Computed values

Sn3Te4 (space group R-3m), +1.5% biaxial strain parallel to (0001) by r²SCAN+rVV10 -> lattice strain Δd/d_0 of the (0001) planes -1.542 %
HgPbS2 (space group P3m1) by WC -> volume per atom 26.4 A^3/atom
C9H11NO3 (space group P1) by PET-MAD-S 1.6+D3(BJ) (machine-learned potential) -> volume per atom 9.0 A^3/atom; vs measured: volume = 9.32 Å³/atom (173 K, diffraction)
AuAg4 (space group I4/mmm) by EAM (force field) -> lowest ω_opt(Γ) (< 0 if imaginary) 56.04 1/cm
C8H8Fe2N8O4S2 (space group P-1) by HSE06+D3(BJ) (remark: doubtful: a label or description may not fit the structure that was computed; without LO-TO splitting) -> highest-frequency Γ mode without LO–TO splitting 3245 1/cm
dizirconium silicide (space group I4/mcm), -1.2% strain applied along the [110] axis by LDA -> mean density of states in a window of roughly ±0.2 eV centred on E_F 0.565 states/eV per atom
Ni2FeCa4C5 (space group C2/m), -1.5% biaxial strain parallel to (001) by r²SCAN (remark: not the ground state) -> mean density of states in a window of roughly ±0.4 eV centred on E_F 0.292 states/eV per atom, DOS spin polarization near E_F -38.61 %, maximum local spin moment 2.219 Bohr magnetons
Ga2BaB2O7 (space group R32) by SCAN0 -> computed E_g (direct) 6.773 eV
Zr6C (space group P-31m) by LDA -> formation energy -0.22 eV per atom
AlGa5Sb3As3 (space group P3m1) by r²SCAN -> VRH shear modulus G 36.78 GPa, E_VRH 91.69 GPa, elastic stiffness c11 113.5 GPa, elastic stiffness c12 37.38 GPa, elastic stiffness c13 28.62 GPa, elastic stiffness c33 125.7 GPa
Al4Ga4TeSe7 (space group P3m1) by r²SCAN+D3(BJ) -> formation energy -0.70 eV per atom
Mo4Co2NiRu (space group Pmm2) by r²SCAN -> formation energy 0.14 eV per atom
LuFeSi (space group Cmcm) by LDA (remark: doubtful: it includes the strain energy of another functional's geometry) -> formation energy -0.66 eV per atom
CaGa2Po4 (space group I422) by PET-MAD-S 1.6 (machine-learned potential) -> compression modulus 27 GPa
C10H4Cl5NO2S (space group P-1), -3% strain applied along the [001] axis by r²SCAN+D3(BJ) -> lowest ω_opt(Γ) (< 0 if imaginary) 32.93 1/cm
GaPd8Fe2 (space group C2/m) by PET-OMat-S (machine-learned potential) -> lowest ω_opt(Γ) (< 0 if imaginary) 83.17 1/cm